Computed values

OFR2 run on HfCa6S8 (Fm-3m, cubic) finished: computed bandgap = 2.44 eV
r2SCAN+rVV10 run on ordered Mo0.75W0.25O3 (Cm, monoclinic), +1% (001) biaxial strain finished: cell volume per atom = 12.4 Å³ per atom
PBEsol+DMFT run on Zn5Cu4Mn (P4/mmm, tetragonal) finished: computed bandgap = 0.00 eV
r2SCAN run on LaAgO3 (Pm-3m) finished: ΔHf = -1.76 eV/atom
PET-OMat-S (machine-learned potential) run on Zn2Cu2RbAs3 (P-4m2, tetragonal) finished: lowest q = 0 optical phonon frequency ν_opt (minus sign if imaginary) = 46.12 cm^-1
rVV10 run on C28H18N2O2 (P21/c), at 4.5 GPa (remark: without LO-TO splitting) finished: maximum zone-center phonon frequency (no LO-TO splitting) = 3388 cm^-1; vs lab value: C28H18N2O2 (P21/c) at ambient pressure: highest zone-centre phonon 3376 cm⁻¹ (powder, infrared absorption in KBr)
MACE-MPA-0 (machine-learned potential) run on ZrYBa2O6 (C2/m, monoclinic), +2.25% (010) biaxial strain finished: cell volume per atom = 16.8 Å³ per atom
r2SCAN run on AlPt2 (Pnma, orthorhombic), +2.4% (010) biaxial strain finished: longest Al bond length in the first coordination shell = 2.980 Å, (010) out-of-plane strain = -2.643 %
r2SCAN run on AuAgCo4Zr6 (I4/mmm, tetragonal), uniaxial strain ε = +1% along [001] finished: a-axis lattice constant = 4.445 Å, c-axis lattice parameter = 20.86 Å, ρ = 8.766 g/cm3, ⟨dNN⟩ = 2.755 Å, minimum first-shell coordination distance d_min of Zr = 2.683 Å, strain averaged over the two transverse directions = -0.465 %
r2SCAN run on TaBaNO2 (P4/mmm, tetragonal) finished: Debye temperature from elastic wave velocities = 543.1 K
r2SCAN run on NbTiSc2Ge2 (P-4m2, tetragonal), +3% (001) biaxial strain finished: (001) out-of-plane strain = -1.609 %
rVV10 run on Ti2Sn2S7Se (P3m1) finished: lowest q = 0 optical phonon frequency ν_opt (minus sign if imaginary) = -29.79 cm^-1